DFT results

Formula & Symmetry & Case & Method & Remark & Result & measured \\
\hline
CrMnO$_3$ & R-3 & - & GGA-PBE & - & net magnetic moment 0.20 μB/atom & - \\
ZrVC$_2$ & R-3m & uniaxial [11-20] strain of -3.6%, laterally clamped & LDA (VWN) & - & computed band gap 0.00 eV & - \\
AuAg12In3 & Pmmm & +1.6% uniaxial strain along [010] & WC & - & density of states within about 0.4 eV of the Fermi level 0.293 states/eV per atom & - \\
NaMnAs & P4/nmm & - & GGA-PBEsol & - & net magnetic moment 0.00 μB/atom & - \\
bismuth tellurochloride & - & 2D form, uniaxially strained by -1.6% along a shortest lattice vector & PBE+D3 & - & computed band gap 1.85 eV & - \\
LaPb$_2$TaO$_6$ & C2/m & - & GGA-PBEsol & - & volume 15.3 Å³/atom & - \\
tungsten disilicide & Fm-3m & - & r2SCAN meta-GGA & - & density of states within about 0.2 eV of the Fermi level 0.736 states/eV per atom & - \\
AlSc$_5$GaN$_7$ & Cm & - & GGA-PBEsol & - & hole mass (harmonic mean over directions) 0.455 m_e & - \\
Ba$_2$TiSnO$_6$ & Fm-3m & under 6 GPa pressure & rigid-ion Morse (force field) & without LO-TO splitting & highest zone-center phonon frequency 844 cm-1 & - \\
SbSe$_2$ & C2/c & - & DFT-LDA & doubtful: it relaxed to a cell whose proportions differ from the given one's by over 8% & volume 26.0 Å³/atom & - \\
FeB-type titanium monosilicide & Pnma & uniaxial [001] strain of +2%, laterally clamped & GGA-PBEsol & - & computed band gap 0.00 eV & unstrained TiSi (Pnma): band gap = 0 eV (metallic, no gap) \\
delta-titanium hydride & - & - & MACE-MPA-0 (machine-learned potential) & - & volume 7.1 Å³/atom & volume = 7.25 Å³/atom (diffraction) \\
RuTe2 & Pa-3 & - & optB88-vdW & - & lowest optical phonon at the zone centre (negative if imaginary) 97.90 cm⁻¹ & - \\
ordered Ge$_{0.5}$Si$_{0.5}$C & P6$_3$mc & - & PET-MAD-S 1.6 (machine-learned potential) & - & shear modulus (Hill average) 165.4 GPa; Young's modulus (Hill average) 387.8 GPa; elastic constant C11 439.2 GPa; elastic constant C12 105.5 GPa; elastic constant C13 50.98 GPa; elastic constant C33 481.2 GPa & - \\
hcp copper & P6$_3$/mmc & - & GGA-PBE & - & elastic Debye temperature 346.7 K & Cu (phase not stated): Debye temperature = 310 K (100 to 300 K, calorimetric, chosen to fit specific heat at 100-300 K) \\
RhIrO4 & Cmmm & at 4 GPa & r2SCAN meta-GGA & - & density of states within about 0.2 eV of the Fermi level 0.491 states/eV per atom & - \\
rock salt hafnium nitride & - & - & GGA-PBEsol & - & density of states within about 0.2 eV of the Fermi level 0.300 states/eV per atom; mean Fermi velocity 11.03 10⁵ m/s; shear modulus (Hill average) 167.9 GPa; Young's modulus (Hill average) 422.8 GPa; elastic constant C11 646.5 GPa; elastic constant C12 114.9 GPa & shear modulus = 202 GPa (cubic), Young's modulus = 420 GPa (ceramic, 298 K, 5% porosity), C11 = 679 GPa (295 K, neutron scattering), C12 = 119 GPa (rock salt) \\
Na$_2$Cu$_2$TeO$_6$ & C2/m & - & GGA-PBEsol & - & volume 12.4 Å³/atom & volume = 12.23 Å³/atom (200 K, diffraction) \\
Ru$_3$Si & Fm-3m & keeping the Fe$_3$Si lattice & revPBE & - & density of states within about 0.2 eV of the Fermi level 1.267 states/eV per atom; mean Fermi velocity 2.582 10⁵ m/s & - \\
WGeSi$_2$O$_8$ & C2/m & uniaxially strained by -0.5% along [010] & LAK & - & computed band gap 0.21 eV & - \\
BC$_2$As & Pmm2 & biaxially strained by +2% in the (100) plane, cell otherwise fixed & GGA-PBEsol & without LO-TO splitting & highest zone-center phonon frequency 907 cm-1 & - \\
ordered K$_{0.5}$Na$_{0.5}$HTe & Pm & uniaxially strained by +3.6% along [010] & HSE06@PBE & - & computed smallest direct gap 2.853 eV & - \\
NaSn2AsBr2 & P-6m2, No. 187 & - & SevenNet-l3i5 (machine-learned potential) & - & volume 29.9 Å³/atom & - \\
ordered Hf$_{0.25}$Zr$_{0.25}$Ti$_{0.5}$Si$_2$ & Amm2 & - & SCAN & - & density of states within about 0.4 eV of the Fermi level 0.246 states/eV per atom & - \\